According to optB88-vdW, Au2Ga2SbBi3 [Pm] has a V/N of 27.2 Å^3/atom.
At the BLYP level, MnCoS [P42/mmc] shows a net magnetic moment μ of 1.53 μB per atom.
At the DFT-PBEsol level, CaZn3O4 [P3m1] shows a crystal density of 4.762 g cm⁻³, a mean distance to the closest neighbouring atom of 1.993 Å, an a-axis length of 3.351 Å, a c lattice constant of 10.76 Å and an average distance from the Ca site to its 4 nearest neighbors of 2.162 Å.
At the DFT-PBE level, ordered PbHf0.5Zr0.5O3 [P4/mmm] shows a ΔEf of -2.51 eV per atom.
At the WC level, GaAl3PAs3 [Cm] (+0.8% uniaxial strain along [010]) (remark: doubtful) shows an electron band mass of 0.37 m_0.
At the vdW-DF-C09 level, an atomically thin sheet of Mo3SnSe8 shows a density of states N(E) averaged over approximately EF ± 0.2 eV of 0.336 states/eV per atom.
According to PW91, marcasite ferrous disulfide (+1.6% uniaxial strain along [001], other dimensions held) has a calculated E_gap of 1.06 eV.
At the PET-OMat-S (machine-learned potential) level, 4H-carborundum (at 9 GPa) shows a V/N of 10.1 Å^3/atom. When SiC (R3m) at ambient pressure is measured, the volume is 10.35 Å³/atom (diffraction).
According to DFT (LDA), Co2PtNi [Cmmm] has a net magnetic moment μ of 1.11 μB per atom.
At the DFT (LDA) level, KCuH3 [Pm-3m] (on the lattice of KCrH3) (remark: doubtful) shows a density of states N(E) averaged over approximately EF ± 0.2 eV of 0.141 states/eV per atom.
At the DFT-PBEsol level, ordered Ta0.25Nb0.75C [P-6m2] shows a crystal density of 8.153 g cm⁻³, a mean distance to the closest neighbouring atom of 2.132 Å, an a-axis length of 3.692 Å, a c lattice constant of 8.758 Å and an average distance from the C site to its 4 nearest neighbors of 2.145 Å.
At the r2SCAN+rVV10 level, boron antimonide (BSb) [P3m1] shows a V/N of 18.2 Å^3/atom.
According to DFT-PBE, carbon dioxide (CO2) [C2/c] has a ΔEf of -0.77 eV per atom.
According to DFT-PBEsol, MoAlGe [P3_212] (+2.4% biaxial strain in the (0001) plane) has an ε⊥ (normal to the (0001) plane) of -1.011 %.
At the DFT (LDA) level, ordered VW0.5Mo0.5S4 [P-6m2] (-1.5% biaxial strain in the (0001) plane) shows a net magnetic moment μ of 0.00 μB per atom.
At the PET-OMat-S+D3(BJ) (machine-learned potential) level, Ca3MnO4 [C2/m] (+0.5% biaxial strain in the (010) plane) shows an energy relative to the unstrained structure of 0.457 meV/atom and an average in-plane normal stress (+ tensile, − compressive) of 1.117 GPa.
According to MACE-MPA-0 (machine-learned potential), La2YLuO6 [Pm] has a frequency of the lowest Γ-point optical mode (negative values denote imaginary frequencies) of 70.23 cm^-1.
At the DFT-HSE06 level, a sheet of In2SbBr (on the lattice of In2SbCl) shows a valence band maximum below the vacuum level of 4.87 eV.
According to revPBE, Mn2BiCl [P3m1] (at 1.5 GPa) has a net magnetic moment μ of 0.00 μB per atom.
According to SevenNet-0 (machine-learned potential), LiY3Pd2Zn2 [R-3m] has a frequency of the lowest Γ-point optical mode (negative values denote imaginary frequencies) of 47.01 cm^-1.
At the PET-OMat-S (machine-learned potential) level, ordered Ge1.5Si1.5N4 [P-6] shows a ΔEf of -0.62 eV per atom.
At the DFT (LDA) level, CdSnGa4O8 [F-43m] shows an electron band mass of 0.61 m_0.
According to SevenNet-l3i5 (machine-learned potential), TlScSSe [R3m] has a frequency of the lowest Γ-point optical mode (negative values denote imaginary frequencies) of 40.56 cm^-1.
At the MACE-MPA-0 (machine-learned potential) level, LaInOTe [R3m] shows a V/N of 27.0 Å^3/atom.